1. Hf2CuPd (Fm-3m, no. 225): hybrid DFT (HSE06) calculated VBM–CBM gap 0.00 eV
2. ScPdAg (Cmcm, no. 63), +4.5% shear, axes [010] and [100]: hybrid DFT (HSE06) calculated VBM–CBM gap 0.00 eV
3. Mg2PtZn (P4/mmm, no. 123): hybrid DFT (HSE06) calculated VBM–CBM gap 0.00 eV
4. thallium gallium telluride (TlGaTe2) (P3m1, no. 156): r2SCAN+rVV10 (remark: doubtful: the gap is so narrow that the bands may be crossed or inverted) calculated VBM–CBM gap 0.05 eV [expt.: TlGaTe2 (I4/mcm): band gap = 0.84 eV (thermal gap from electrical transport)]
5. Ag2CdGeSe2Te2 (C2), +0.5% uniaxial strain along [010]: hybrid DFT (HSE06) calculated VBM–CBM gap 0.73 eV
6. AgCuCdSnS4 (I-4, no. 82): hybrid DFT (HSE06) calculated VBM–CBM gap 1.11 eV
7. KAg2PSe4 (I-42m, no. 121), keeping the KAg2PS4 lattice: CAM-B3LYP+SOC calculated VBM–CBM gap 4.63 eV
8. In3Ga4PAs6 (Cm): r2SCAN+rVV10 calculated VBM–CBM gap 0.51 eV
9. HgScAu2Si2 (P-6m2), +3% biaxial strain in the (0001) plane: hybrid DFT (HSE06) calculated VBM–CBM gap 0.00 eV
10. BeAg2GeTe4 (I-42m, no. 121): DFT (LDA) calculated VBM–CBM gap 0.00 eV
11. PtNiGeSi (Pmm2, no. 25): DFT-PBEsol calculated VBM–CBM gap 0.00 eV
12. ZrSn2S4Se2 (Cm, no. 8), biaxial ε∥ = +1.5%, (010) plane: r2SCAN50 calculated VBM–CBM gap 3.27 eV
13. W3Mn (Fm-3m): PBEsol+DMFT calculated VBM–CBM gap 0.00 eV
14. KTO (KTaO3) (Pm-3m, no. 221), +3.6% shear, axes [001] and [110]: DD-RSH-CAM calculated VBM–CBM gap 4.52 eV [expt.: KTaO3 (Pm-3m): band gap = 3.5 eV (n-type)]
15. YbNi2Si2 (I4/mmm, no. 139): hybrid DFT (HSE06) calculated VBM–CBM gap 0.00 eV
16. ordered Sr1.5Ca0.5Zn (P4/mmm, no. 123): DFT (LDA) calculated VBM–CBM gap 0.00 eV